First-principles data

According to r²SCAN+U, KNi(CO3)2 (#148) has a volume of 12.2 Å^3/atom.
According to r²SCAN+rVV10, Y2Ag2USe6 (#2) has a volume of 26.7 Å^3/atom.
According to r²SCAN, SrPd2As2 (#139) has a volume of 19.9 Å^3/atom.
At the r²SCAN level, Yb2Te2S2O13 (P-1) shows a volume of 14.6 Å^3/atom. In experiments on it, the volume is 14.51 Å³/atom (298 K, diffraction).
At the r²SCAN level, Mg3Ir4Al (#123) shows a volume of 14.4 Å^3/atom.
According to r²SCAN+rVV10, CoTeSe2 (P21/m) has a volume of 22.7 Å^3/atom.
According to r²SCAN, Zr6Zn5Al (#71) has a volume of 18.5 Å^3/atom.
According to r²SCAN+rVV10, C18H42O2OsP2 (P-1) has a volume of 8.0 Å^3/atom.
According to r²SCAN, Na3Al2As3 (#63) has a volume of 23.4 Å^3/atom.
According to r²SCAN, ZrWMo (#74) has a volume of 18.4 Å^3/atom.
According to r²SCAN, Ba2Ca2Mg3 (#65) has a volume of 39.5 Å^3/atom.
At the r²SCAN+U level, Sr2UMoO6 (#14) shows a volume of 14.4 Å^3/atom.
According to r²SCAN+U, Na2ScMoO4 (#10) has a volume of 11.7 Å^3/atom.
According to r²SCAN+rVV10, Ru4H3BC12O12 (Cm) has a volume of 14.4 Å^3/atom. In experiments on it, the volume is 15.27 Å³/atom (diffraction).
According to r²SCAN, Sc2Pt3 (#43) has a volume of 17.4 Å^3/atom.
According to r²SCAN+rVV10, CdBiSb (#1) has a volume of 28.9 Å^3/atom.
According to r²SCAN, SrCu3Si2 (#12) has a volume of 16.7 Å^3/atom.
At the r²SCAN+U level, Ba2MgFe2B2P4O18 (#1) shows a volume of 12.1 Å^3/atom.
According to r²SCAN, Hf4CN3 (R-3m) has a volume of 11.8 Å^3/atom.
At the r²SCAN level, La3Rh2Sn7 (Cmmm) shows a volume of 25.7 Å^3/atom.
At the r²SCAN level, YAgAuZn (F-43m) shows a volume of 19.4 Å^3/atom.
At the r²SCAN level, TiMo2Ge6 (#21) shows a volume of 15.3 Å^3/atom.
At the r²SCAN level, CuInZrSe2S (#63) shows a volume of 22.4 Å^3/atom.
At the r²SCAN level, Sc6SbAs2S3 (#12) shows a volume of 19.9 Å^3/atom.
At the r²SCAN+rVV10 level, Rb6KO4 (#186) shows a volume of 23.5 Å^3/atom.
According to r²SCAN, Sc2Mn (I4/mmm) has a volume of 21.4 Å^3/atom.
At the r²SCAN level, Sr2Pt5Cu5 (#47) shows a volume of 17.0 Å^3/atom.
According to r²SCAN, La3Pd12Ga (#123) has a volume of 17.6 Å^3/atom.
According to r²SCAN+rVV10, ordered PbTe0.75S0.25 (#123) has a volume of 32.4 Å^3/atom.
According to r²SCAN, ZrFe3Ge2 (#194) has a volume of 14.6 Å^3/atom.
According to r²SCAN, Ag2MgTeS4 (#74) has a volume of 19.8 Å^3/atom.
At the r²SCAN level, NaTl2RuF6 (#225) shows a volume of 15.4 Å^3/atom.